Simulation summary

Calculations on SiO2 (P6222, No. 180) (+3% biaxial strain in the (0001) plane) with PBE yield a mean in-plane normal stress in the tension-positive convention of 4.333 GPa. With PBEsol, we obtain for a nanosheet of TaSnS4 (on the lattice of TaSnSe4) an electronic density of states near the Fermi level (within about 0.2 eV) of 0.408 states/eV per atom. Calculations on MoN (P63/mmc) (+1% biaxial strain in the (0001) plane) with PBE+rVV10L yield an electronic density of states near the Fermi level (within about 0.2 eV) of 0.406 states/eV per atom. With HSE06@PBE, we obtain for GaB5N3P3 (P-6m2) (at 2 GPa) a computed band gap of 0.88 eV. With PBE, we obtain for RbAgGeF6 (P3m1, No. 156) (on the lattice of RbKGeF6) an average distance from each atom to its closest neighbor of 2.021 Å and a mean distance d_avg of the 12 nearest atoms from the Ag site of 2.965 Å. With PBEsol, we obtain for TiVO4 (Pc, No. 7) (+3% biaxial strain in the (010) plane, other dimensions held) (remark: doubtful) a ΔE vs. the undeformed cell of 22.04 meV atom⁻¹. Calculations on rock-salt HfN (at 4 GPa) with PBEsol (remark: without LO-TO splitting) yield a highest-frequency Γ mode without LO–TO splitting of 523 cm-1. Calculations on Sn3Si5C4Ge4 (P3m1, No. 156) (at 5 GPa) with optB88-vdW yield an electronic density of states near the Fermi level (within about 0.4 eV) of 0.150 states/eV per atom. Calculations on RuAl5 (Amm2) with MACE-MPA-0 (machine-learned potential) yield a V/N of 15.1 Å³/atom. Calculations on Pt3Sb (I4/mmm) (+0.75% shear strain between [100] and [001]) with PBE yield a ΔE vs. the undeformed cell of 0.133 meV atom⁻¹ and a shear stress τ of 0.330 GPa. Measurements on Li3Sb (Fm-3m) find a smallest direct gap of 3.1 eV (film, optical). Calculations on hexagonal Li3Sb (P63/mmc, No. 194) with PBEsol yield a computed minimum direct band gap of 1.811 eV. With PW91, we obtain for TaNbAsP (Cm, No. 8) (remark: doubtful: it includes the strain energy of another functional's geometry) a formation energy from the elements of -0.79 eV/atom.